{"compound": "TiSi₂O₆", "space_group": "C222", "system": "(100) biaxial strain, ε = -1.5%", "method": "DFT (PBEsol)", "unit cell dimension a [Å]": 5.255, "b-axis length [Å]": 9.314, "unit-cell edge length c [Å]": 5.754, "ρ_calc [g/cm3]": 2.358, "mean nearest-neighbour (NN) spacing [Å]": 1.646, "min. O–1NN distance [Å]": 1.626}
{"compound": "rock-salt magnesium monosulfide", "space_group": "Fm3̄m", "system": "P = 10 GPa", "method": "r2SCAN+D3(BJ)-ATM", "remark": "without LO-TO splitting", "maximum zone-center phonon frequency (no LO-TO splitting) [cm-1]": 316, "measured": "MgS (Fm-3m) at ambient pressure: highest zone-centre phonon = 240 cm⁻¹ (infrared spectroscopy)"}